DFT results

crystal	symmetry	system	method	remark	result	experimental value
Te	Cmmm	(100) surface, 6.8 Å film	LDA	doubtful	density of states within about 0.2 eV of the Fermi level 0.369 states/eV per atom	-
CaH2O2	-	freestanding sheet	WC	-	computed widest gap near the Fermi level 3.763 eV; computed gap between filled and empty levels 3.763 eV	-
tetragonal LaP2Ru2	I4/mmm	(100) surface plane, 8.1 Å thick layer	PBE	-	surface energy 1.55 J/m²	-
In2GaAlP4	R3m	Te substituting for P (next to 1 Ga and 3 In), 6.25% Te	PBE	-	lattice constant a 4.085 Å; lattice constant c 40.26 Å; mean distance from the doped site to its 4 nearest neighbours 2.788 Å; change in volume per atom 2.805 %	-
trigonal CCrMoN	P3m1	(11-20) surface plane, 4.2 Å thick layer	r2SCAN	doubtful	work function 4.32 eV	-
Cd4SSeTe2	Pmm2	-	Stillinger-Weber (force field)	-	shear modulus (Hill average) 25.26 GPa; Young's modulus (Hill average) 64.51 GPa; Poisson's ratio (Hill average) 0.277; longitudinal speed of sound in a polycrystal 3.803 km/s; transverse speed of sound in a polycrystal 2.113 km/s; elastic Debye temperature 225.7 K	-
monoclinic AlGa2Se5TeTl3	Cm	-	r²SCAN+D3(BJ)	-	formation energy -0.48 eV per atom	-
hexagonal S4VW	P-6m2	phosphorus-on-sulfur substitution (P_S) (next to 3 V), P doping level: 6.25%	PBE+D3(BJ)	-	lattice constant a 3.154 Å; lattice constant c 11.75 Å; mean distance from the doped site to its 3 nearest neighbours 2.358 Å; change in volume per atom -0.560 %	-
orthorhombic Al2Ga	Immm	(001) surface plane, 17.4 Å thick layer	rev-vdW-DF2	-	work function 4.35 eV	-
monoclinic niobium oxydiiodide	C2	freestanding sheet, 2 monolayers	optB86b-vdW	-	computed band gap 0.87 eV	NbOI2 (C2): optical gap = 1.74 eV (nanostructure, 100 nm, optical absorption)
rhombohedral Br6NiSn	R3	freestanding sheet, 2 monolayers	PW91	-	largest spin moment on one atom 1.392 μB	-
monoclinic CoNiRu	P21/m	(001) surface plane, 12.3 Å thick layer	PBEsol	-	mean distance to the nearest neighbour 2.472 Å; distance between the film's outermost nuclei 10.19 Å; shortest distance between two atoms 2.445 Å	-
monoclinic Mo4Nb2Ti	Cm	-	r²SCAN+SOC	-	density of states within about 0.4 eV of the Fermi level 0.788 states/eV per atom	-
monoclinic Hf2N8PbSi3	C2	-	PBEsol	-	mean distance from Pb to its 4 nearest neighbours 2.098 Å; mean distance from Hf to its 4 nearest neighbours 2.100 Å	-
monoclinic ordered In0.5Ga0.5N	Cm	-	PBEsol	-	volume 13.3 Å³ per atom	-
orthorhombic HfMgO5Ti	Amm2	-	MACE-MPA-0+D3(BJ) (machine-learned potential)	-	bulk modulus 148 GPa	-